First-principles data

We ran r²SCAN on Ba1 In4 Pd2 Sr1 in Amm2 and found that its volume is 26.0 Å³ per atom.

When Na$_{2}$Cr$_{2}$O$_{7}$ (sodium bichromate) in P$\bar{1}$ is calculated with r²SCAN, the volume is 14.2 Å³ per atom. Experiment gives it a volume of 14.97 Å³/atom (diffraction).

We ran r2SCAN+rVV10 on CsBaBiCl6 in P-31c and found that its volume is 38.4 Å³ per atom.

We ran r²SCAN on Mo3 Na1 O10 Rb1 in Pnma and found that its volume is 14.9 Å³ per atom.

We ran r2SCAN+rVV10 on Ag1 In4 Se8 Sn1 in R3m and found that its volume is 26.5 Å³ per atom.

We ran r²SCAN on Nb1 Ru5 Ta4 in P4/mmm and found that its volume is 15.8 Å³ per atom.

We ran r²SCAN on Mn2 Ti7 in C2/m and found that its volume is 15.4 Å³ per atom.

We ran r²SCAN on Ga4 W1 in Im$\bar{3}$m and found that its volume is 20.0 Å³ per atom.

We ran r2SCAN+rVV10 on Br1 N2 Nd3 Se1 in Pnma and found that its volume is 24.3 Å³ per atom.

When Cl8 Ga2 In1 Tl1 in P$\bar{3}$ is calculated with r2SCAN+rVV10, the volume is 29.9 Å³ per atom.

When Ag1 Br6 Fe2 I2 in P$\bar{1}$ is calculated with r2SCAN+U+rVV10, the volume is 34.6 Å³ per atom.

We ran r2SCAN+rVV10 on Ba2 Ga1 In1 Se5 in Cmc2$_{1}$ and found that its volume is 28.5 Å³ per atom.

We ran r²SCAN on La8Cu2Zn in C2/m and found that its volume is 30.2 Å³ per atom.

We ran r²SCAN on Nb1 Ti2 in P2$_{1}$/m and found that its volume is 17.5 Å³ per atom.

When La1 Mg1 Sr1 in I4mm is calculated with r²SCAN, the volume is 38.6 Å³ per atom.

When Mn3CoRu2As3 in Amm2 is calculated with r²SCAN, the volume is 14.2 Å³ per atom.

We ran r2SCAN+rVV10 on Ag3 Cr1 Se4 in P$\bar{4}$3m and found that its volume is 28.8 Å³ per atom.

When Cl5 Cs1 Hg2 in P2$_{1}$/m is calculated with r2SCAN+rVV10, the volume is 29.0 Å³ per atom.

When Au1 Sc2 Se1 in R$\bar{3}$m is calculated with r²SCAN, the volume is 21.0 Å³ per atom.

We ran r²SCAN on TlGeIrO6 in P-31c and found that its volume is 11.8 Å³ per atom.

When Ge1 K1 O4 Tl1 in P2$_{1}$/m is calculated with r²SCAN, the volume is 16.3 Å³ per atom.

When Sc2ZrRu in Immm is calculated with r²SCAN, the volume is 20.0 Å³ per atom.

When CuZnAuO4 in Imma is calculated with r2SCAN+U, the volume is 12.9 Å³ per atom.

We ran r²SCAN on Cs2 F7 Tl1 Zn2 in I4/mmm and found that its volume is 16.8 Å³ per atom.